{"compound": "Fr₂AgBiBr₆", "space_group": "Fm3̄m", "method": "r2SCAN+rVV10", "mean atomic volume [Å^3/atom]": 35.8}
{"compound": "SrCa₂SbO₆", "space_group": "R3̄", "method": "DFT (r2SCAN)", "mean atomic volume [Å^3/atom]": 14.7}
{"compound": "Sr₃CdBr₆Cl₂", "space_group": "C2/m", "method": "r2SCAN+rVV10", "mean atomic volume [Å^3/atom]": 33.6}
{"compound": "Mo₄MnSi₃", "space_group": "I4/mcm", "method": "DFT (r2SCAN)", "mean atomic volume [Å^3/atom]": 13.8}
{"compound": "V₃MnRu₂", "space_group": "P4/mmm", "method": "DFT (r2SCAN)", "mean atomic volume [Å^3/atom]": 13.3}
{"compound": "CeDyS₃", "space_group": "Pnma", "method": "DFT (r2SCAN)", "mean atomic volume [Å^3/atom]": 22.9, "experimental value": "volume = 22.15 Å³/atom (diffraction)"}
{"compound": "BiHgOS", "space_group": "C2", "method": "DFT (r2SCAN)", "mean atomic volume [Å^3/atom]": 21.6}
{"compound": "KBeCrTe₃", "space_group": "Cmcm", "method": "r2SCAN+rVV10", "mean atomic volume [Å^3/atom]": 27.4}